We ran GGA-PBE on B2 cobalt aluminide [Pm3̄m, No. 221] and found that its volume is 11.5 Å³ per atom.
We ran TPSS on trigonal In₃Al₂BN₆ [P31m, No. 157] and found that its volume is 12.2 Å³ per atom.
We ran PET-OMAD-S (machine-learned potential) on tetragonal CuSnP₂ [I4̄2d, No. 122] and found that its volume is 20.7 Å³ per atom.
When trigonal SrAlSnH [P3m1, No. 156] is calculated with r²SCAN, the volume is 22.4 Å³ per atom.
We ran WC on hexagonal LiBaPdH₃ [P6₃/mmc, No. 194] and found that its volume is 14.2 Å³ per atom.
In the lab, MoS2 (R3m) shows a volume of 17.61 Å³/atom (diffraction). When 3R-molybdenum disulphide is calculated with CHGNet 0.3.0+D3(BJ) (machine-learned potential), the volume is 17.4 Å³ per atom.
When hexagonal La₂Ni₂I [P6̄m2, No. 187] is calculated with MACE-MPA-0 (machine-learned potential), the volume is 26.7 Å³ per atom.
In the lab, ZrN (Fm-3m) shows a volume of 11.99 Å³/atom (diffraction). When rock-salt zirconium nitride is calculated with r²SCAN, the volume is 12.1 Å³ per atom.
We ran MACE-MPA-0 (machine-learned potential) on orthorhombic Ga₂AlN₃ [Imm2, No. 44] and found that its volume is 11.3 Å³ per atom.
When Pt3TeSe3S2 [R3] is calculated with GGA-PBEsol, the volume is 20.1 Å³ per atom.
When tetragonal HgIn₂ [I4/mmm, No. 139] is calculated with GGA-PBEsol, the volume is 24.5 Å³ per atom.
When triclinic MgH₂WO₅ [P1̄, No. 2] is calculated with GGA-PBEsol, the volume is 11.9 Å³ per atom.
When TiS (P63/mmc) is measured, the volume is 15.18 Å³/atom (diffraction). We ran GGA-PBEsol on NiAs-type titanium monosulfide and found that its volume is 14.3 Å³ per atom.
We ran GGA-PBE on rhombohedral Mg₂SiGeO₆ [R3, No. 146] and found that its volume is 9.4 Å³ per atom.
We ran Stillinger-Weber (force field) on CdHg2S3 [P3m1] and found that its volume is 25.0 Å³ per atom.
We ran PET-OMAD-S (machine-learned potential) on rhombohedral Ca₄In₄Sb₃As [R3m, No. 160] and found that its volume is 29.5 Å³ per atom.
When monoclinic Mg₅Zn₂O₇ [C2/m, No. 12] is calculated with GGA-PBEsol, the volume is 9.5 Å³ per atom.
We ran MACE-MPA-0+D3(BJ) (machine-learned potential) on cubic B₄P₃N [P4̄3m, No. 215] and found that its volume is 10.2 Å³ per atom.
We ran PET-OMAD-S+D3(BJ) (machine-learned potential) on InGaAlAs3 [Cm] and found that its volume is 23.7 Å³ per atom.
When monoclinic Co₂Cu [P2/m, No. 10] is calculated with MEAM (force field), the volume is 11.5 Å³ per atom.
As measured, SrLaI4 (C2/c) has a volume of 38.87 Å³/atom (diffraction). When SrLaI4 [C2/c] is calculated with PET-OMat-S (machine-learned potential), the volume is 40.4 Å³ per atom.
We ran PET-OMAD-S (machine-learned potential) on GaAlNP [P2221] and found that its volume is 15.1 Å³ per atom.
When monoclinic MgZn₄O₅ [Cm, No. 8] is calculated with GGA-PBEsol, the volume is 11.8 Å³ per atom.
We ran GGA-PBE on rhombohedral FePt₂Ni₄ [R3̄m, No. 166] and found that its volume is 12.8 Å³ per atom.